* CaTi₂SnO₆ in Fm3̄m: SevenNet-l3i5 (machine-learned potential) V/N 12.0 Å³ per atom
* ordered CdTe₀.₅S₀.₅ in P4/mmm: DFT-r2SCAN V/N 24.5 Å³ per atom
* ordered Ta₀.₅Nb₀.₅C in P6̄, (0001) plane strained biaxially by +2.4%: DFT-r2SCAN V/N 12.5 Å³ per atom
* Fe3RhN in Pm-3m, +1.6% biaxial strain in the (111) plane: MACE-MPA-0 (machine-learned potential) V/N 11.7 Å³ per atom
* SnWO₅ in Pmc2₁, (100) plane strained biaxially by +3%: DFT-PBE V/N 17.6 Å³ per atom
* MoSSe in P6₃mc, (0001) plane strained biaxially by +2.4%: GFN1-xTB (tight binding) (remark: doubtful: it relaxed to a cell whose proportions differ from the given one's by over 8%) V/N 19.7 Å³ per atom
* Ni₃Cu₃Sn₂ in Pmm2, (100) plane strained biaxially by +2%: PET-OMat-S (machine-learned potential) V/N 13.9 Å³ per atom
* ordered In₀.₈Al₀.₂N in R3m: DFT (LDA) V/N 14.3 Å³ per atom
* lanthanum silver oxysulfide in I4̄m2: DFT-PBE V/N 20.6 Å³ per atom; vs expt.: LaAgOS (P4/nmm): volume 18.74 Å³/atom (diffraction)
* BTaC₂ in P6₃mc: DFT-PBEsol V/N 10.3 Å³ per atom
* NbWMo2 in Pm, +1.5% biaxial strain in the (001) plane: DFT-PBE V/N 16.7 Å³ per atom
* Ba₂SnTiO₆ in P4/mmm, (110) plane strained biaxially by -0.5%: rigid-ion Morse (force field) V/N 13.3 Å³ per atom
* Mn₃Fe₈Co in R32, -0.75% uniaxial deformation along [11̄00]: MEAM (force field) V/N 11.9 Å³ per atom
* NiNbS₄ in P6̄m2, (0001) plane strained biaxially by +1.2%: PBE+D3(BJ) V/N 18.0 Å³ per atom
* Hf₂ZrNbO₈ in P4̄m2: DFT-PBEsol V/N 10.7 Å³ per atom
* Sn4S2TeSe in Pm, -2.4% biaxial strain in the (001) plane: rVV10 V/N 28.1 Å³ per atom
* NiAs-type chromium monoantimonide: DFT-PBE V/N 20.5 Å³ per atom; vs expt.: volume 19.88 Å³/atom (diffraction)
* NaCu2 in Fd-3m: DFT-r2SCAN V/N 15.2 Å³ per atom
* 6H-ZnS in P63mc: MACE-MPA-0 (machine-learned potential) V/N 20.2 Å³ per atom; vs expt.: ZnS (10-layer polytype, P63mc): volume 19.76 Å³/atom (diffraction)
* PbSi₄Ge₅ in I4̄m2: DFT-PBE V/N 23.9 Å³ per atom
* Ti4WC2N3 in R3m: DFT (LDA) V/N 9.5 Å³ per atom
* Ti2Ag in I4/mmm: EAM (force field) V/N 17.9 Å³ per atom
* tetragonal NaNbO3 in P4/mbm, +0.5% biaxial strain in the (100) plane: PET-OMAD-S+D3(BJ) (machine-learned potential) V/N 11.7 Å³ per atom; vs expt.: unstrained NaNbO3 (Pbcm): volume 11.89 Å³/atom (diffraction)
* clinocervantite (antimony dioxide): DFT-PBE V/N 13.8 Å³ per atom; vs expt.: volume 12.66 Å³/atom (diffraction)